Computed values

1. YScO₃ (yttrium scandate) (P6₃/mmc, hexagonal), uniaxially strained by +1.6% along [11̄00]: DFT (PBEsol) CBM effective mass 0.91 m_e
2. W3MoS8 (Imm2), +1.5% shear strain between [100] and [010]: PBE+D3(BJ) theoretical minimum direct energy gap 1.521 eV [measured: Mo0.25W0.75S2 (alloy, P63/mmc): optical gap = 1.9 eV (1 layer, reflectance contrast at room temperature)]
3. PbGa (Pm3̄m, cubic): SCAN formation enthalpy 0.16 eV per atom
4. NiO (nickel(II) oxide) (R3̄m, rhombohedral), +5.4% shear deformation between [112̄0] and [11̄00]: RPBE magnetic moment per atom 0.00 μ_B/atom
5. Zn2SeS (P-4m2): r2SCAN meta-GGA average volume per atom 21.1 Å³/atom
6. fluorite titanium dioxide (Fm3̄m, cubic): r2SCAN meta-GGA theoretical minimum direct energy gap 2.254 eV [measured: TiO2 (anatase, I41/amd): smallest direct gap = 3.5 eV]
7. VTeSe, sheet, on the lattice of NbTeSe: DFT-LDA (remark: without LO-TO splitting) highest Γ-point phonon frequency 313 cm^-1
8. AuIn (Pm3̄m, cubic): PET-OMAD-S (machine-learned potential) average volume per atom 20.1 Å³/atom
9. SrCaPt3O8 (R3m), -0.8% uniaxial strain along [11-20]: DFT (PBE) lattice parameter along the a axis 6.351 Å, c-axis lattice parameter 15.83 Å, volumetric mass density 7.618 g/cm³, mean NN distance 2.093 Å, shortest Sr nearest-neighbour distance 2.390 Å, longest Sr bond length in the first coordination shell 2.543 Å
10. GaSbSTe₂ (Pm, monoclinic): DFT (PBEsol) volumetric mass density 5.634 g/cm³, mean NN distance 2.575 Å, lattice parameter along the a axis 6.926 Å, b-axis length 4.098 Å, c-axis lattice parameter 10.31 Å, conventional-cell β 105.3 degrees
11. Ga2O2Se (I4/mmm): DFT (PBE) lowest zone-centre optic mode frequency (negative when imaginary) -102.3 cm^-1
12. ordered Ga₀.₅In₀.₅P (P3m1, trigonal): HSE06@PBE theoretical band gap Eg 1.50 eV [measured: Ga0.5In0.5P (phase not stated): band gap = 1.8 eV]